Calculated properties

When K3P (space group P63/mmc) is calculated with DFT (r2SCAN) (remark: without LO-TO splitting), the top optical phonon is 176 cm-1.
We ran PET-OMAD-S+D3(BJ) (machine-learned potential) on TiRhAs (space group F-43m) and found that its longitudinal speed of sound in a polycrystal is 5.546 km/s, its transverse speed of sound in a polycrystal is 2.651 km/s and its elastic Debye temperature is 352.3 K.
When Be₂CdHgS₄ (space group I-4) is calculated with MACE-MPA-0+D3(BJ) (machine-learned potential) (remark: without LO-TO splitting), the top optical phonon is 498 cm-1.
When LiAgGa2S4 (space group I-4) is calculated with DD-RSH-CAM, the calculated band gap is 3.83 eV.
We ran DFT (r2SCAN) on Y4TeSe3F4 (space group Cm) (remark: doubtful) and found that its mean electron mass is 0.54 m_e.
We ran DFT-PBEsol on ε-trinickel nitride and found that its volume is 9.5 Å³/atom.
When CdSiPBi (space group I2₁2₁2₁) is calculated with DFT (LDA), the shear modulus (Hill average) is 25.18 GPa, the Young's modulus (Hill average) is 66.14 GPa, the highest zone-centre vibration of the computed cell is 423.3 cm⁻¹, the Poisson's ratio (Hill average) is 0.313, the longitudinal speed of sound in a polycrystal is 3.870 km/s and the transverse speed of sound in a polycrystal is 2.018 km/s.
We ran DFT-PBEsol on InAl3PAs3 (space group Pmm2) (-2% uniaxial strain along [010]) and found that its volume is 23.2 Å³/atom.
When Rb₂NaInI₃Cl (space group Pm) is calculated with DFT-PBEsol (remark: doubtful: the cell and its end members may not have kept one structure), the energy of mixing from Rb2NaInI4 and Rb2NaInCl4 in the P2/m structure is 17.39 meV/atom.
We ran PBEsol on HSE06 bands + spin-orbit coupling on Ba2AuSb (space group Fm-3m) and found that its electron mobility at 300 K (mean over directions) is 334.8 cm²/(V s), its electron mobility at 300 K (in the strained plane, on average) is 334.8 cm²/(V s), its electron mobility at 300 K (normal to the strained plane) is 334.8 cm²/(V s), its hole mobility at 300 K (mean over directions) is 133.3 cm²/(V s), its hole mobility at 300 K (in the strained plane, on average) is 133.3 cm²/(V s) and its hole mobility at 300 K (normal to the strained plane) is 133.3 cm²/(V s).
When MgGeZn3O5 (space group Imm2) is calculated with hybrid DFT (HSE06), the energy of formation is -1.50 eV/atom.
We ran PET-OMAD-S (machine-learned potential) on Ir₂PdZn₄ (space group I4/mmm) and found that its shear modulus (Hill average) is 73.42 GPa, its Young's modulus (Hill average) is 191.6 GPa, its elastic constant C11 is 209.5 GPa, its elastic constant C12 is 134.9 GPa, its elastic constant C13 is 136.3 GPa and its elastic constant C33 is 242.1 GPa.
When Y3GeTe2 (space group P-3m1) is calculated with hybrid DFT (HSE06), the calculated band gap is 0.00 eV.
In experiments on P0.5As0.5 (alloy, Cmce) at ambient pressure, the band gap is 0.26 eV (absorption edge from polarised infrared reflection). We ran TM on AsP (space group P-3m1) (at 2 GPa) and found that its calculated band gap is 0.00 eV.
When VPt5 (space group Cmmm) (on the lattice of TiPt5) is calculated with DFT (r2SCAN), the density of states within about 0.2 eV of the Fermi level is 1.074 states/eV per atom, the spin polarisation near the Fermi level is 29.28 % and the largest spin moment on one atom is 1.514 μB.
When La₃Zn₂Sn (space group P4/mmm) is calculated with SevenNet-l3i5 (machine-learned potential), the elastic constant C44 is 22.17 GPa, the Poisson's ratio (Hill average) is 0.360, the longitudinal speed of sound in a polycrystal is 3.134 km/s, the transverse speed of sound in a polycrystal is 1.464 km/s and the elastic Debye temperature is 161.1 K.